First-principles data

With MACE-MPA-0 (machine-learned potential), we obtain for GaB2N2P in P3m1, no. 156 (at 12 GPa) a volume per atom of 9.1 Å^3/atom.

Calculations on CoNiGe2 in Pmn21 with r²SCAN yield a volume per atom of 13.1 Å^3/atom.

With PBEsol, we obtain for Ti4Si3Ge in Pmmm, no. 47 ((010) in-plane biaxial strain of +1%) a volume per atom of 14.6 Å^3/atom.

With PBEsol, we obtain for CsCl-type PtAl a volume per atom of 14.4 Å^3/atom.

Calculations on PdO2 in P42/mnm with PBE yield a volume per atom of 11.3 Å^3/atom.

Measurements on unstrained NiCu2Zn (P4/mmm) find a volume of 12.01 Å³/atom (diffraction). With LDA, we obtain for NiCu2Zn in P4/mmm, no. 123 (-0.8% uniaxial deformation along [110]) a volume per atom of 11.0 Å^3/atom.

With PBE+U, we obtain for Cu2CoSiO4 in Pmn2_1, no. 31 a volume per atom of 11.6 Å^3/atom.

With PBE, we obtain for Ca2ScNbO6 in P4/mmm a volume per atom of 13.1 Å^3/atom.

Calculations on SnIn in Imma, no. 74 with vdW-DF2 (remark: doubtful: it relaxed to a cell whose proportions differ from the given one's by over 8%) yield a volume per atom of 34.2 Å^3/atom.

Calculations on InBN2 in P3m1 with LDA yield a volume per atom of 10.1 Å^3/atom.

Calculations on Zr3SnO8 in Immm, no. 71 with MACE-MPA-0 (machine-learned potential) yield a volume per atom of 13.2 Å^3/atom.

Calculations on Ga3As2Sb in P3m1, no. 156 with r²SCAN yield a volume per atom of 24.8 Å^3/atom.

Calculations on Ru3Ni in Immm, no. 71 (at 4.5 GPa) with SevenNet-l3i5 (machine-learned potential) (remark: doubtful: it relaxed to a cell whose proportions differ from the given one's by over 8%) yield a volume per atom of 12.9 Å^3/atom.

With Stillinger-Weber (force field), we obtain for Zn7SSe6 in Imm2, no. 44 a volume per atom of 22.4 Å^3/atom.

With PET-OMat-S (machine-learned potential), we obtain for NiCu3 in Cmmm, no. 65 ((100) in-plane biaxial strain of -1.2%) a volume per atom of 11.3 Å^3/atom.

With SevenNet-0+D3(BJ) (machine-learned potential), we obtain for Sr2HfSnO6 in I4/m, no. 87 a volume per atom of 13.6 Å^3/atom.